DFT results

V5Se4 (I4/m) | PBEsol | formation energy per atom: -0.7 eV per atom
(100) YB surface (Cmcm, No. 63), 5.3 Å slab | LDA (remark: doubtful: it includes the strain energy of another functional's geometry) | surface energy per unit area: 1.9 J m⁻²
MgBaF₄, (010) thin film, roughly 7 Å in thickness, outermost F sites occupied by Cl | HSE06 | calculated energy band gap: 4.4 eV
Cu₇Ag₂ (P-31m, No. 162), V(Cu)× center (next to 6 Ag and 6 Cu), 27-atom supercell | HSE12s | density of states within about 0.4 eV of the Fermi energy: 0.240 states/eV per atom
Mo₅W₂Nb (I4/mmm, No. 139), Nb(W)× center, 32-atom host supercell, chemical potentials taken from the elemental phases | PBEsol | formation energy: -0.3 eV
Ba2SrIn (P4/mmm) | r2SCAN+SOC | density of states within about 0.4 eV of the Fermi energy: 0.990 states/eV per atom
Al₂Au₂Y (I4/mmm, No. 139) | PBEsol | volume per atom: 19 Å³ per atom
(010) NbYO₄ surface (P2/c, No. 13), 16.2 Å slab | BLYP | calculated energy band gap: 3.1 eV; vs lab value: bulk NbYO4 (C2/c): band gap = 4.4 eV (transmittance)